Compound	Space group	System	measured	Method	Remark	Result
Ag3Ga3TaY	No. 115	biaxial ε_∥ = +0.5%, (110) plane	-	PET-OMAD-S (machine-learned potential)	-	strain energy per atom 0.474 meV/atom; mean in-plane stress σ_∥ (positive = tensile) 0.826 GPa
MnFePt3Ni3	P-4m2	-	-	PET-OMat-S (machine-learned potential)	without LO-TO splitting	top zone-centre optical mode 246 1/cm
Al2O6SrZr	No. 155	external pressure of 12 GPa	-	PBE	-	length of lattice vector a 5.207 angstrom; c-axis length 12.57 angstrom; mass per unit volume 5.550 g/cc; ⟨d_NN⟩ 1.936 angstrom; minimum first-shell distance around Zr 2.064 angstrom; first-shell Zr bond distance (max.) 2.064 angstrom
defect chalcopyrite Ga2HgSe4	-	-	density = 6.1 g/cm³ (tetragonal), a = 5.715, c = 10.78 Å (defect chalcopyrite, 298 K)	r2SCAN	-	mass per unit volume 5.947 g/cc; ⟨d_NN⟩ 2.460 angstrom; length of lattice vector a 5.811 angstrom; c-axis length 10.85 angstrom; average Hg-site bond length (4 nearest neighbors) 2.677 angstrom
ordered CdS0.5Se0.5	No. 156	-	-	PBE	-	lowest optical phonon frequency at Γ (imaginary shown as negative) 37.96 1/cm
In2N5Sc2Y	No. 71	biaxial ε_∥ = -1%, (100) plane	-	PBEsol	-	cell volume per atom 12.2 A^3/atom
CdMnO2	No. 123	-	-	RPBE	not the ground state	total magnetic moment per atom 1.24 μB per atom
Mg2S3SeZn2	No. 156	lattice fixed to that of Cd2Zn2S3Se	-	PBEsol0	-	calculated band-gap energy 3.40 eV
A-type O3Sc2	-	-	O3Sc2 (Ia-3): volume = 11.96 Å³/atom (diffraction)	PBE	-	cell volume per atom 11.2 A^3/atom
CoTe2Zn	No. 115	biaxial ε_∥ = +1.5%, (001) plane	-	PBEsol	-	highest Gamma-point phonon wavenumber of the calculated cell 239.4 1/cm; maximum local spin moment 1.641 μB; strain energy per atom 2.063 meV/atom; mean in-plane stress σ_∥ (positive = tensile) 0.857 GPa
AgSbSe2	No. 123	-0.75% uniaxial strain parallel to [110]	-	LDA	-	cell volume per atom 22.6 A^3/atom
HfO8Sn3	No. 47	-	-	r2SCAN	-	calculated minimum vertical band gap 2.357 eV
ordered AlAs0.5Sb0.5	No. 31	uniaxial [010] strain of -4.5%, laterally clamped	-	GLLB-SC	doubtful	directional harmonic mean hole mass ⟨1/m_h*⟩⁻¹ 0.336 m_e
L10 AuCu	-	biaxial ε_∥ = -2%, (001) plane	-	revPBE+D3(BJ)	-	DOS within ~0.2 eV of E_F 0.312 states/eV per atom; mean Fermi speed 10.73 10⁵ m/s
BaHf2O6Sr	No. 225	biaxial ε_∥ = +0.5%, (111) plane	-	PET-MAD-S 1.6 (machine-learned potential)	-	strain energy per atom 0.701 meV/atom; mean in-plane stress σ_∥ (positive = tensile) 1.559 GPa
RuFeS4	P2/m	+0.5% biaxial strain in the (010) plane	-	GW (G0W0 from PBEsol)	-	calculated band-gap energy 0.60 eV
SbInS2	P-6m2	-	-	PBEsol	-	cell volume per atom 25.3 A^3/atom
Li7Mg	No. 187	ε_biax = +2.4% in the (0001) plane, all other strains zero	-	MEAM (force field)	-	strain energy per atom 2.579 meV/atom; mean in-plane stress σ_∥ (positive = tensile) 0.784 GPa
Ge5Si	P3m1	-1% biaxial strain in the (0001) plane	-	Tersoff (force field)	without LO-TO splitting	top zone-centre optical mode 434 1/cm
AlGaIn2O6	No. 146	+2% uniaxial strain parallel to [0001]	-	PBE	doubtful	directional harmonic mean hole mass ⟨1/m_h*⟩⁻¹ 1.654 m_e
TiS	P63/mmc	-	-	r2SCAN	-	DOS within ~0.2 eV of E_F 0.524 states/eV per atom
ordered Sn0.25Ge0.625Si0.125	No. 6	+4.5% uniaxial strain parallel to [100]	-	PBEsol	-	strain energy per atom 14.12 meV/atom; uniaxial stress (+ tensile, − compressive) 4.066 GPa
YGe2SbTe5	P3m1	-	-	PBE	-	calculated minimum vertical band gap 0.538 eV
ordered CdS0.5Te0.5	No. 123	-	-	PBE	-	DOS within ~0.2 eV of E_F 0.226 states/eV per atom; mean Fermi speed 4.909 10⁵ m/s
C2GaV	No. 156	-	-	PBE	-	directional harmonic mean hole mass ⟨1/m_h*⟩⁻¹ 0.768 m_e
AsCrCuI	No. 160	-	-	PBE	-	DOS within ~0.2 eV of E_F 0.192 states/eV per atom; mean Fermi speed 2.060 10⁵ m/s; spin polarisation near the Fermi level 99.84 %; maximum local spin moment 3.120 μB
PbSeTeZn	No. 69	external pressure of 4 GPa	-	PBEsol	-	first-shell Pb bond distance (max.) 2.981 angstrom; relative volume change -14.43 %
B4N3P	No. 38	-	-	SevenNet-0 (machine-learned potential)	doubtful: it includes the strain energy of another functional's geometry	E_f -0.56 eV/atom
MoTe8Zr	No. 89	-	-	r2SCAN	doubtful: it includes the strain energy of another functional's geometry	E_f -0.36 eV/atom
MgTiO3	I4/mcm	-	-	PBE	doubtful	directional harmonic mean hole mass ⟨1/m_h*⟩⁻¹ 0.629 m_e
Nb5Si3	No. 193	-	density = 7.05 g/cm³ (hexagonal, stabilized by carbon, nitrogen and boron), a = 7.521, c = 5.238 Å (hexagonal, stabilized by carbon, nitrogen and boron)	PBEsol	-	mass per unit volume 7.155 g/cc; ⟨d_NN⟩ 2.594 angstrom; length of lattice vector a 7.507 angstrom; c-axis length 5.219 angstrom; mean distance between the Nb site and its first-shell neighbors 2.928 angstrom
wurtzite GaN	No. 186	+1% uniaxial strain parallel to [11-20]	unstrained GaN (P63mc): electronic permittivity = 5.3; unstrained GaN (hexagonal, P63mc): refractive index = 2.4	r2SCAN	-	direction-averaged optical dielectric constant 5.446; static refractive index n(0) averaged over directions 2.334